Task: estimate the DFT (r2SCAN) result for U2BN2 (I4/mmm).
Answer: highest magnetic moment on any atom 1.01 μB, magnetic polarization J 0.00 T, spin polarization ratio at the Fermi energy (absolute value) 0.0 % and E(lowest non-FM order) − E(FM) -27.5 meV per magnetic atom

Q: What does DFT (r2SCAN) give for CoZn (P4/mmm)?
A: The highest magnetic moment on any atom is 1.49 μB, the magnetic polarization J is 0.67 T, the spin polarization ratio at the Fermi energy (absolute value) is 1 % and the E(lowest non-FM order) − E(FM) is 27 meV per magnetic atom.

Q: What does DFT (r2SCAN) give for BaGdScO4 (P4/nmm)?
A: The highest magnetic moment on any atom is 6.87 μB, the magnetic polarization J is 0.00 T and the E(lowest non-FM order) − E(FM) is -4 meV per magnetic atom.

Q: What does DFT (r2SCAN) give for AlSc3 (P6_3/mmc)?
A: The highest magnetic moment on any atom is 0.38 μB, the magnetic polarization J is 0.22 T, the spin polarization ratio at the Fermi energy (absolute value) is 51 % and the E(lowest non-FM order) − E(FM) is 7 meV per magnetic atom.

Task: estimate the r2SCAN+U result for KTl2CrO4 (Imm2).
Answer: highest magnetic moment on any atom 0.79 μB, magnetic polarization J 0.07 T, spin polarization ratio at the Fermi energy (absolute value) 100 % and E(lowest non-FM order) − E(FM) 0.0 meV per magnetic atom

Q: What does DFT (r2SCAN) give for F6PdZr (R-3)?
A: The highest magnetic moment on any atom is 1.47 μB, the magnetic polarization J is 0.00 T and the E(lowest non-FM order) − E(FM) is -7 meV per magnetic atom.

Task: estimate the DFT (r2SCAN) result for CaScFeGa6 (F-43m).
Answer: highest magnetic moment on any atom 2.34 μB, magnetic polarization J 0.16 T, spin polarization ratio at the Fermi energy (absolute value) 18 % and E(lowest non-FM order) − E(FM) 96 meV per magnetic atom

Task: estimate the DFT (r2SCAN) result for Ca2GaSi2Tb3 (Cmcm) (remark: 4f moments left out; the magnetic order is undecided).
Answer: highest magnetic moment on any atom 0.06 μB, magnetic polarization J 0.00 T, spin polarization ratio at the Fermi energy (absolute value) 21 % and E(lowest non-FM order) − E(FM) 1 meV per magnetic atom

Q: What does DFT (r2SCAN) give for NaMnH3 (Pm-3m)?
A: The highest magnetic moment on any atom is 3.22 μB, the magnetic polarization J is 0.97 T, the spin polarization ratio at the Fermi energy (absolute value) is 53 % and the E(lowest non-FM order) − E(FM) is 40 meV per magnetic atom.

Task: estimate the DFT-PBE result for Fe6Ge6Hf (P6/mmm).
Answer: highest magnetic moment on any atom 1.98 μB, magnetic polarization J 0.00 T, spin polarization ratio at the Fermi energy (absolute value) 0.0 % and E(lowest non-FM order) − E(FM) -36 meV per magnetic atom
When it is measured, the ordered moment is 1.9 μB (for Fe, powder neutron diffraction at low temperature).

Task: estimate the DFT (r2SCAN) result for LiO6OsU (P-31c).
Answer: highest magnetic moment on any atom 1.21 μB, magnetic polarization J 0.00 T and E(lowest non-FM order) − E(FM) -26 meV per magnetic atom

Q: What does hybrid DFT (HSE06) give for MnNiS2 (R-3m)?
A: The highest magnetic moment on any atom is 4.36 μB, the magnetic polarization J is 0.00 T and the E(lowest non-FM order) − E(FM) is 0.0 meV per magnetic atom.

Q: What does r2SCAN+U give for K2NiF4-type La2NiO4?
A: The highest magnetic moment on any atom is 1.60 μB, the magnetic polarization J is 0.00 T and the E(lowest non-FM order) − E(FM) is -139 meV per magnetic atom.
Experimentally, La2NiO4 (phase not stated) has an ordered moment of 1.68 μB (for Ni, neutron diffraction).

Task: estimate the DFT (r2SCAN) result for Co3O12Si4 (C2/m).
Answer: highest magnetic moment on any atom 2.53 μB, magnetic polarization J 0.00 T and E(lowest non-FM order) − E(FM) -3 meV per magnetic atom

Q: What does PBE+U give for BaCo2O4 (Ima2)?
A: The highest magnetic moment on any atom is 2.60 μB, the magnetic polarization J is 0.00 T and the E(lowest non-FM order) − E(FM) is -317 meV per magnetic atom.

Task: estimate the r2SCAN+U result for Ruddlesden–Popper F2Fe2O5Sr3.
Answer: highest magnetic moment on any atom 3.78 μB, magnetic polarization J 0.00 T and E(lowest non-FM order) − E(FM) -316 meV per magnetic atom

Task: estimate the DFT (r2SCAN) result for Co2HO6Te (P2_1).
Answer: highest magnetic moment on any atom 2.80 μB, magnetic polarization J 0.00 T and E(lowest non-FM order) − E(FM) -37 meV per magnetic atom

Q: What does DFT (r2SCAN) give for Br5CuTl3 (C2/c)?
A: The highest magnetic moment on any atom is 0.47 μB, the magnetic polarization J is 0.04 T and the E(lowest non-FM order) − E(FM) is 0.0 meV per magnetic atom.

Q: What does DFT (r2SCAN) give for MnScSe3Tl (R3m)?
A: The highest magnetic moment on any atom is 4.22 μB, the magnetic polarization J is 0.00 T and the E(lowest non-FM order) − E(FM) is -101 meV per magnetic atom.

Q: What does DFT (r2SCAN) give for Cr7Se9Cl3 (Cm)?
A: The highest magnetic moment on any atom is 3.07 μB, the magnetic polarization J is 0.60 T and the E(lowest non-FM order) − E(FM) is 18 meV per magnetic atom.

Task: estimate the DFT-PBE result for AgBF5 (P4/n).
Answer: highest magnetic moment on any atom 0.20 μB, magnetic polarization J 0.00 T and E(lowest non-FM order) − E(FM) -7 meV per magnetic atom

Task: estimate the DFT (r2SCAN) result for CsCu2F7 (Pmma).
Answer: highest magnetic moment on any atom 1.09 μB, magnetic polarization J 0.00 T and E(lowest non-FM order) − E(FM) -253 meV per magnetic atom

Task: estimate the DFT (r2SCAN) result for O7P2V (Fdd2).
Answer: highest magnetic moment on any atom 0.70 μB, magnetic polarization J 0.00 T and E(lowest non-FM order) − E(FM) -1 meV per magnetic atom

Q: What does r2SCAN+rVV10 give for Mn4S5Zn (R3m)?
A: The highest magnetic moment on any atom is 4.10 μB, the magnetic polarization J is 0.00 T and the E(lowest non-FM order) − E(FM) is -204 meV per magnetic atom.

Q: What does DFT (r2SCAN) give for Na4Ni2O5 (C2)?
A: The highest magnetic moment on any atom is 1.74 μB, the magnetic polarization J is 0.00 T and the E(lowest non-FM order) − E(FM) is -78 meV per magnetic atom.

Task: estimate the DFT (r2SCAN) result for Ca2O6RuTi (P2_1/c).
Answer: highest magnetic moment on any atom 1.13 μB, magnetic polarization J 0.21 T and spin polarization ratio at the Fermi energy (absolute value) 100 %

Task: estimate the DFT (r2SCAN) result for C2MoU (Pnma).
Answer: highest magnetic moment on any atom 0.95 μB, magnetic polarization J 0.00 T, spin polarization ratio at the Fermi energy (absolute value) 0.0 % and E(lowest non-FM order) − E(FM) -5 meV per magnetic atom

Q: What does DFT (r2SCAN) give for GaMnO6Ru (P4_2nm)?
A: The highest magnetic moment on any atom is 2.40 μB and the magnetic polarization J is 0.00 T.

Task: estimate the DFT (r2SCAN) result for Ba2CaO6Pu (P2_1/c) (remark: the magnetic order is undecided).
Answer: highest magnetic moment on any atom 2.04 μB, magnetic polarization J 0.14 T and E(lowest non-FM order) − E(FM) 0.0 meV per magnetic atom

Task: estimate the DFT (r2SCAN) result for Cl3LiMn (P-1).
Answer: highest magnetic moment on any atom 4.43 μB, magnetic polarization J 0.28 T and E(lowest non-FM order) − E(FM) -27 meV per magnetic atom

Q: What does DFT (r2SCAN) give for FeMnSe2 (P-4m2)?
A: The highest magnetic moment on any atom is 4.29 μB and the magnetic polarization J is 1.05 T.

Task: estimate the hybrid DFT (HSE06) result for Cl8FeOs (Immm).
Answer: highest magnetic moment on any atom 3.92 μB and magnetic polarization J 0.00 T